Computed values

crystal; symmetry; case; observed; theory; result
Sc₆RuTe₂; P31m, #157; I(Te), 1 of 6 replaced; -; HSE06; energy of substitution 1.51 eV
dimolybdenum nitride(100) surface; Pmmn, #59; slab thickness = 4.3 Å; Mo2N (phase not stated): work function 5.33 eV; r²SCAN; work function Φ 3.96 eV
CsLiSeO4; F-43m; (110) surface, 5.8 Å film; -; r2SCAN+rVV10; theoretical energy band gap 4.98 eV
CuPt-ordered GaP₀.₅As₀.₅; -; -; GaP0.5As0.5 (alloy, F-43m): band gap 2.0 eV (300 K); PBEsol; "theoretical largest energy gap near the Fermi level 0.947 eV; theoretical energy of the lowest unoccupied state relative to the highest occupied state 0.947 eV"
ordered Mg₀.₂Cd₀.₄Hg₀.₄Se(100) surface; I4̄m2, #119; slab thickness = 8.6 Å; -; WC; theoretical smallest direct gap 1.182 eV
ordered V₂Hf₀.₅Ti₀.₅O₅; Amm2, #38; N(O) (next to 1 Hf and 2 V), 1 of 30 replaced; -; PBEsol; energy of substitution 2.61 eV
Co6Ga5Ge; Cmmm; neutral Ga vacancy (site 1 of 3), 36-atom cell, from the pure elements; -; SevenNet-l3i5 (machine-learned potential); formation enthalpy 1.87 eV
indium(III) telluride(0001) surface; R3̄c, #167; slab thickness = 6.7 Å; -; HSE06; ionization potential (IP) 5.62 eV